PET-OMat-S (machine-learned potential) predicts that fluorite-type CoSi₂ has a V/N of 12.8 Å³/atom. Experimentally, it has a volume of 12.87 Å³/atom (diffraction).
PET-OMAD-S (machine-learned potential) gives InAl₂As₂Bi in P3m1, no. 156 a V/N of 27.0 Å³/atom.
PW91 predicts that SnO₂ in P3₂21, no. 154 has a V/N of 17.0 Å³/atom. As measured, SnO2 (P42/mnm) has a volume of 11.97 Å³/atom (diffraction).
SevenNet-l3i5 (machine-learned potential) predicts that CoNi₃Si₄ in Pm, no. 6 (at 4 GPa) has a V/N of 11.8 Å³/atom.
PET-OMat-S (machine-learned potential) predicts that Ba₃Cd₂Sb₄ in C2/m, no. 12 has a V/N of 36.1 Å³/atom. When Ba3Cd2Sb4 (C2/m) is measured, the volume is 34.31 Å³/atom (120 K, diffraction).
PET-MAD-S 1.6 (machine-learned potential) gives In₂GaPSb₂ in P3m1, no. 156 a V/N of 29.8 Å³/atom.
DFT-LDA gives ordered In₀.₇₅Ga₀.₂₅Te in I422, no. 97 (-1.5% isotropic strain within the (110) plane) a V/N of 28.6 Å³/atom.
r²SCAN predicts that SnGeSe2 in R-3m has a V/N of 24.7 Å³/atom.
PET-OMat-S (machine-learned potential) predicts that TiNiSi₂ in P4/mmm, no. 123 (+2% isotropic strain within the (001) plane) has a V/N of 13.1 Å³/atom.
MACE-MPA-0 (machine-learned potential) predicts that Hg₄SSeTe₂ in P2/m, no. 10 has a V/N of 26.4 Å³/atom.
GGA-PBEsol gives Sr₂HfRuO₆ in I4/m, no. 87 a V/N of 12.7 Å³/atom.
PET-OMat-S (machine-learned potential) predicts that RbKLa₂S₄ in C2/m, no. 12 has a V/N of 30.3 Å³/atom.
DFT-LDA predicts that ScAl2InO6 in R3 has a V/N of 9.7 Å³/atom.
PET-OMat-S (machine-learned potential) gives VNiCu in Imm2, no. 44 (-1.5% uniaxial deformation along [001]) a V/N of 11.7 Å³/atom.
PET-MAD-S 1.6 (machine-learned potential) predicts that InBAsSb in Pmm2, no. 25 (-0.5% isotropic strain within the (001) plane) (remark: doubtful: it relaxed to a cell whose proportions differ from the given one's by over 8%) has a V/N of 22.4 Å³/atom.
PET-MAD-S 1.6 (machine-learned potential) gives SnSi3 in C2 a V/N of 21.2 Å³/atom.